DFT results

1. BiCuRb₂F₆ in P4/mmm: PBE volume 20 Å³ per atom
2. TiSiC₂ in P3m1, +1.5% uniaxial strain along [1-100]: PBE volume 12 Å³ per atom
3. MgSnCd₂O₄ in P4mm, at 5 GPa: PBE volume 14 Å³ per atom
4. MgSn3O4 in P4mm: rev-vdW-DF2 volume 18 Å³ per atom
5. wurtzite Si₀.₅Ge₀.₅ in P6₃mc, -1.2% uniaxial strain along [11-20]: PBEsol volume 21 Å³ per atom
6. In₂SnSe₂Te₂ in R3m: LDA volume 27 Å³ per atom
7. NiMnBAs in Pm, at 6 GPa: PBEsol volume 11 Å³ per atom
8. AgGaS₂ (silver gallium sulfide) in P6̄m2: PBE+D3(BJ) volume 23 Å³ per atom [experimental value: AgGaS2 (I-42d): volume 21.30 Å³/atom (diffraction)]
9. HfZr2NbO8 in P-4m2, +2% uniaxial strain along [100]: PBEsol volume 11 Å³ per atom
10. body-centered cubic tantalum: spline MEAM (force field) volume 18 Å³ per atom [experimental value: volume 18.01 Å³/atom (diffraction)]
11. Sn₂FeMn₅ in Amm2, -1% uniaxial strain along [010]: PET-OMat-S (machine-learned potential) volume 13 Å³ per atom
12. Ga2TeSe in P-6m2, P-6m2 order with 5% unlike pairs: PET-MAD-S 1.6+D3(BJ) (machine-learned potential) volume 27 Å³ per atom
13. ordered SnS₀.₈Se₁.₂ in P3̄m1: rev-vdW-DF2 volume 25 Å³ per atom
14. alpha-HGaO₂ in Pnma: PBEsol volume 8 Å³ per atom [experimental value: volume 8.19 Å³/atom (diffraction)]
15. L12 AuPd3 in Pm-3m: PW91 volume 16 Å³ per atom
16. high tridymite (silica), -1% biaxial strain in the (0001) plane: non-SCC DFTB (tight binding) volume 16 Å³ per atom [experimental value: unstrained SiO2 (P63/mmc): volume 15.23 Å³/atom (diffraction)]
17. AlGaAsSb in R3m: PBEsol volume 26 Å³ per atom
18. ordered Hf₀.₂₅Ti₀.₇₅O₂ in Imm2: PBE+U volume 11 Å³ per atom
19. Hf2MoTiO8 in Pmm2: LDA volume 10 Å³ per atom
20. TiZr₂Nb₂N₅ in R3̄m: SCAN volume 11 Å³ per atom
21. SnHfS₂Se₂ in P3m1, -2.25% uniaxial strain along [11-20]: rVV10 volume 25 Å³ per atom
22. TiTaO₄ in Cmmm, -0.75% biaxial strain in the (100) plane: PBE volume 11 Å³ per atom
23. PbSe in P63/mmc: GFN1-xTB (tight binding) volume 26 Å³ per atom [experimental value: PbSe (Fm-3m): volume 28.45 Å³/atom (120 K, diffraction)]
24. CoMnSr₂O₆ in P4/mmm, -1% biaxial strain in the (110) plane: PET-OMat-S (machine-learned potential) volume 11 Å³ per atom